Calculated properties

## CoNi2CuSn4 (P3m1)
r2SCAN results
cell length a: 3.980 Å
c: 10.08 Å
crystal density: 8.584 g/cm3
mean distance to the closest neighbouring atom: 2.552 Å
shortest Ni nearest-neighbour distance: 2.505 Å
longest Ni bond length in the first coordination shell: 2.627 Å

## tetragonal Ag$_4$SnSb (P4mm, no. 99)
PBEsol results
cell length a: 4.191 Å
c: 6.831 Å
crystal density: 9.301 g/cm3
mean distance to the closest neighbouring atom: 2.805 Å

## monoclinic C$_8$H$_7$Cl$_4$N$_2$O$_2$ (P2$_1$/m, no. 11), at p = 1.5 GPa
r²SCAN+D3(BJ) results
cell length a: 3.636 Å
lattice constant b: 16.28 Å
c: 8.600 Å
crystal density: 2.033 g/cm3
mean distance to the closest neighbouring atom: 1.267 Å
shortest H nearest-neighbour distance: 1.015 Å
experiment: C8H7Cl4N2O2 (P21/m): a = 3.793, b = 16.716, c = 8.855 Å (single crystal, 100 K, single-crystal X-ray diffraction, on the paper's own axes)

## triclinic C$_{14}$H$_{30}$Cl$_2$N$_4$O$_8$ (P1, no. 1), at p = 3 GPa
rVV10 results
cell length a: 6.487 Å
lattice constant b: 8.180 Å
c: 8.283 Å
crystal density: 1.756 g/cm3
mean distance to the closest neighbouring atom: 1.162 Å
shortest Cl nearest-neighbour distance: 1.462 Å
experiment: C14H30Cl2N4O8 (P1): a = 6.733, b = 8.652, c = 8.876 Å (single crystal, 298 K, single-crystal XRD, on the paper's own axes)

## tetragonal MgZnSiAl$_2$ (I4mm, no. 107), uniaxial [110] strain of +1%
r2SCAN results
cell length a: 4.038 Å
c: 10.81 Å
crystal density: 3.235 g/cm3
mean distance to the closest neighbouring atom: 2.544 Å
shortest Mg nearest-neighbour distance: 3.007 Å
longest Mg bond length in the first coordination shell: 3.509 Å

## trigonal PbMn$_2$Cl$_6$ (P$\bar{3}$1m, no. 162)
PBEsol results
cell length a: 6.447 Å
c: 6.178 Å
crystal density: 3.956 g/cm3
mean distance to the closest neighbouring atom: 2.537 Å
shortest Mn nearest-neighbour distance: 2.494 Å
longest Mn bond length in the first coordination shell: 2.494 Å

## trigonal RuAgF$_6$ (P$\bar{3}$1c, no. 163), at p = 10 GPa
HSE06 results
cell length a: 4.930 Å
c: 9.340 Å
crystal density: 5.455 g/cm3
mean distance to the closest neighbouring atom: 1.905 Å
shortest F nearest-neighbour distance: 1.843 Å
longest F bond length in the first coordination shell: 1.843 Å

## Pb5SnSe6 (P-3m1), +2% biaxial strain in the (11-20) plane
HSE06 results
cell length a: 4.392 Å
c: 21.72 Å
crystal density: 7.583 g/cm3
mean distance to the closest neighbouring atom: 3.074 Å
shortest Sn nearest-neighbour distance: 3.032 Å
longest Sn bond length in the first coordination shell: 3.089 Å

## rhombohedral In$_4$BP$_2$As$_3$ (R3m, no. 160)
r2SCAN results
cell length a: 4.098 Å
c: 50.57 Å
crystal density: 5.126 g/cm3
mean distance to the closest neighbouring atom: 2.421 Å

## tetragonal LaNd$_2$SnO (P4/mmm, no. 123), (001) plane strained biaxially by +1%
PBEsol results
cell length a: 4.908 Å
c: 4.962 Å
crystal density: 7.810 g/cm3
mean distance to the closest neighbouring atom: 2.663 Å
shortest O nearest-neighbour distance: 2.454 Å
longest O bond length in the first coordination shell: 2.481 Å

## HfS3 (P21/m), +3% uniaxial strain along [100]
HSE06+D3 results
cell length a: 5.231 Å
lattice constant b: 3.565 Å
c: 9.083 Å
crystal density: 5.426 g/cm3
mean distance to the closest neighbouring atom: 2.309 Å
shortest S nearest-neighbour distance: 2.057 Å
experiment: HfS3 (monoclinic ZrSe3-type, P21/m): a = 5.114, b = 3.608, c = 8.974 Å (powder XRD, on the paper's own axes); unstrained HfS3 (P21/m): density = 5.7 g/cm³

## rhombohedral K$_2$MnGeF$_6$ (R$\bar{3}$, no. 148), (0001) plane strained biaxially by +2%
HSE06 results
cell length a: 6.231 Å
c: 14.43 Å
crystal density: 3.284 g/cm3
mean distance to the closest neighbouring atom: 2.274 Å
shortest F nearest-neighbour distance: 2.134 Å
longest F bond length in the first coordination shell: 2.245 Å

## Cu3AsSeS3 (Cm)
r2SCAN results
cell length a: 7.572 Å
lattice constant b: 7.508 Å
c: 6.505 Å
crystal density: 4.845 g/cm3
mean distance to the closest neighbouring atom: 2.283 Å

## monoclinic PdAg$_2$Sn$_4$ (C2/m, no. 12)
r2SCAN results
cell length a: 13.05 Å
lattice constant b: 4.346 Å
c: 5.721 Å
crystal density: 8.424 g/cm3
mean distance to the closest neighbouring atom: 2.750 Å
∠(a, c) of the conventional cell: 104.4 deg

## Ni4AgPdSn8 (C2/m), -1% biaxial strain in the (001) plane
r2SCAN results
cell length a: 17.80 Å
lattice constant b: 4.141 Å
c: 7.356 Å
crystal density: 8.639 g/cm3
mean distance to the closest neighbouring atom: 2.606 Å
shortest Ag nearest-neighbour distance: 2.612 Å

## In5Ga3P4As4 (R3m)
r2SCAN results
cell length a: 4.129 Å
c: 81.17 Å
crystal density: 5.016 g/cm3
mean distance to the closest neighbouring atom: 2.496 Å